DFT results

Within GGA-PBEsol, Mn3WO6 in R3 is found to have a max. atomic spin moment m_s of 3.989 Bohr magnetons. In experiments on it, the ordered moment is 4.4 μB (Ni3TeO6-type, for Mn, 5 K, neutron powder diffraction). Within GGA-PBEsol, CdSiSb2 in I-42d is found to have a K_0 of 51 GPa. P substituting for O in Li3SrNb4O12 in Im-3 (1 in 24) was studied in r²SCAN, where its DOS within ~0.4 eV of E_F equals 0.103 states/eV per atom. Within MS0, a freestanding sheet of BiSbSeTe2 in R-3m (1 layer) (remark: doubtful: it includes the strain energy of another functional's geometry) is found to have a formation energy of -0.2 eV/atom. Within r²SCAN+rVV10, In8P2SnAs5 in P2 (middle pair) is found to have a pair interaction energy E_int (negative values indicate attraction) of -0.092 eV. Within PET-OMAD-S+D3(BJ) (machine-learned potential), neutral interstitial germanium (Ge_{i}) in ZrGe2Si3N8 in Cc (28-atom cell, from the pure elements) is found to have a defect formation enthalpy ΔH_f of 2.4 eV. CoFCl in P2_1/m was studied in HSE (remark: doubtful), where its CBM effective mass equals 8.01 m₀. Within GGA-PBEsol, the (100) surface of Rh2Pd in I4/mmm (5.4 Å film) is found to have a vacuum work function of 4.9 eV.